crystal & space group & system & expt. & functional & remark & average volume per atom [A^3/atom] \\
\hline
LaCd₄Ba & F4̄3m & - & - & PET-MAD-S 1.6 (machine-learned potential) & - & 27.5 \\
mercurous oxide & Pn3̄m & - & - & PET-OMAD-S (machine-learned potential) & - & 22.0 \\
Mo₃Nb & R3̄m & - & - & r²SCAN & - & 16.2 \\
Sn₃PO₄F₃ & R3 & -0.5% biaxial strain parallel to (0001) & unstrained Sn3PO4F3 (R3): volume 17.34 Å³/atom (diffraction) & LDA & - & 15.8 \\
MnVP & P4/nmm & +2% biaxial strain parallel to (110) & - & PBE & - & 12.5 \\
GaBPSb & R3m & - & - & rev-vdW-DF2 & - & 18.7 \\
CrSb2 & Fdd2 & - & CrSb2 (Pnnm): volume 22.59 Å³/atom (diffraction) & PET-OMat-S (machine-learned potential) & - & 23.7 \\
LaGaSc2O6 & R3 & -3.6% biaxial strain in the (10-10) plane & - & PBE & - & 11.8 \\
BiFeSrBaO₆ & F4̄3m & - & - & PBEsol & not the ground state & 13.8 \\
Si3GeO8 & P1 & - & - & MACE-MPA-0 (machine-learned potential) & - & 18.1 \\
ordered GeS₀.₅Se₀.₂₅Te₀.₂₅ & Pm & +1% uniaxial deformation along [100] & - & rev-vdW-DF2 & - & 23.8 \\
Ni₂Pt₄Ge₃ & Amm2 & - & - & PBE & - & 14.9 \\